Within LDA, a neutral Pb self-interstitial (Pb_{i}) in Pb3 S1 Se2 (#2) (24-atom simulation cell) is found to have a calculated gap between filled and empty levels of 0.000 eV. Ta substituting for Zn in ZnSnSb2 (I-42d) (1 in 8) was studied in AK13, where its largest spin moment on one atom equals 1.660 μB. AgInTe2 (silver indium telluride) (#33) was studied in HSE06, where its energy of formation equals -0.41 eV/atom. As measured, AgInTe2 (I-42d) has a formation enthalpy of -115.1 kJ/mol (powder, 298 K, solid-state EMF at 420-489 K). Within PBEsol, Zr substituting for Ti in TiMoGe4 (C2/m) (1 in 6) is found to have a density of states within about 0.4 eV of the Fermi level of 0.378 states/eV per atom. The (11-20) surface of Au2SnSb (R3m) (8.3 Å film) was studied in r2SCAN, where its density of states within about 0.2 eV of the Fermi level equals 0.421 states/eV per atom. Within r2SCAN+D3(BJ)-ATM, the (11-20) surface of Zn4S3Te (R3m) (9.8 Å film) is found to have a surface energy of 0.45 J/m2. The (110) surface of VCrMnSi (F-43m) (8.0 Å film) was studied in PBEsol (remark: doubtful), where its density of states within about 0.2 eV of the Fermi level equals 0.905 states/eV per atom, its spin polarisation near the Fermi level equals -8.66 % and its largest spin moment on one atom equals 2.088 μB. Al1 Fe2 Zr1 (#71) was studied in HSE06 (remark: doubtful: the cells may be in different spin or electronic states, so their differences needn't come from the stated change), where its density of states within about 0.4 eV of the Fermi level equals 0.449 states/eV per atom, its spin polarisation near the Fermi level equals -52.77 % and its largest spin moment on one atom equals 3.239 μB.